* Rb2PtC2 in P-3m1: PBE cell volume per atom 27 Å³/atom [observed: volume = 26.08 Å³/atom (diffraction)]